Q: What does r2SCAN give for SnSi5 in Cmc21?
A: The density is 3.025 g cm⁻³, the mean nearest-neighbor separation is 2.385 Å, the length of lattice vector a is 3.950 Å, the b lattice parameter is 11.05 Å, the c is 13.04 Å and the mean bond length between the Sn site and its 4 nearest neighbours is 2.558 Å.

Q: What does r2SCAN give for Hf3SiO8 in I-42m?
A: The density is 9.065 g cm⁻³, the mean nearest-neighbor separation is 1.879 Å, the length of lattice vector a is 4.934 Å, the c is 10.41 Å and the mean interatomic distance between hafnium and its 4 nearest neighbouring atoms is 2.058 Å.

Task: estimate the r2SCAN+rVV10 result for w-BN in P63mc.
Answer: density 3.503 g cm⁻³, mean nearest-neighbor separation 1.559 Å, length of lattice vector a 2.542 Å, c 4.205 Å and shortest B nearest-neighbor distance 1.559 Å
In experiments on it, the density is 3.49 g/cm³ (w-BN, wurtzite-like) and a = 2.55, c = 4.213 Å (w-BN, 298 K, X-ray structural analysis).

Task: estimate the r2SCAN+rVV10 result for Pt4S2SeOTe4 in Cm.
Answer: density 9.741 g cm⁻³, mean nearest-neighbor separation 2.473 Å, length of lattice vector a 20.78 Å, b lattice parameter 3.815 Å, c 6.516 Å and β (conventional cell) 106.9 degrees

Task: estimate the r2SCAN result for rock-salt manganese(II) selenide (remark: not the ground state).
Answer: density 5.436 g cm⁻³, mean nearest-neighbor separation 2.735 Å, length of lattice vector a 5.470 Å and mean bond length between the Mn site and its 6 nearest neighbours 2.735 Å
Measurements on MnSe (Fm-3m) find a density of 5.45 g/cm³ (cubic, 298 K) and a = 5.46 Å (NaCl type).

Q: What does r2SCAN give for WPd4 in I4/mmm?
A: The density is 13.48 g cm⁻³, the mean nearest-neighbor separation is 2.739 Å, the length of lattice vector a is 2.757 Å, the c is 19.76 Å and the mean bond length between the Pd site and its 12 nearest neighbours is 2.778 Å.

Q: What does r2SCAN give for LaTaNbIr2 in F222?
A: The density is 12.45 g cm⁻³, the mean nearest-neighbor separation is 2.756 Å, the mean interatomic distance between tantalum and its 4 nearest neighbouring atoms is 2.584 Å and the mean interatomic distance between niobium and its 4 nearest neighbouring atoms is 2.584 Å.

Task: estimate the PBEsol result for W2NiB2 in Immm.
Answer: density 14.63 g cm⁻³, mean nearest-neighbor separation 2.086 Å, length of lattice vector a 3.183 Å, b lattice parameter 4.535 Å, c 7.046 Å and mean bond length between the Ni site and its 4 nearest neighbours 2.081 Å

Q: What does r2SCAN give for Zr2Co in I4/mcm?
A: The density is 7.267 g cm⁻³, the mean nearest-neighbor separation is 2.708 Å, the length of lattice vector a is 6.296 Å, the c is 5.566 Å and the mean bond length between the Co site and its 10 nearest neighbours is 2.723 Å.
Experimentally, it has a = 6.36, c = 5.509 Å (polycrystal, powder XRD).

Task: estimate the r2SCAN result for MoGeSi in F222.
Answer: density 7.657 g cm⁻³, mean nearest-neighbor separation 2.574 Å, length of lattice vector a 4.687 Å, b lattice parameter 8.298 Å, c 8.773 Å and mean bond length between the Mo site and its 10 nearest neighbours 2.677 Å

Task: estimate the r2SCAN result for Ca2AlSn3Ge4 in Cm.
Answer: density 4.970 g cm⁻³, mean nearest-neighbor separation 2.785 Å, length of lattice vector a 15.77 Å, b lattice parameter 4.606 Å, c 8.052 Å and β (conventional cell) 120.5 degrees

Task: estimate the r2SCAN result for ordered In0.75Al0.25Sb in Pmm2.
Answer: density 5.299 g cm⁻³, mean nearest-neighbor separation 2.756 Å, length of lattice vector a 4.567 Å, b lattice parameter 9.138 Å, c 6.446 Å and mean bond length between the Sb site and its 4 nearest neighbours 2.797 Å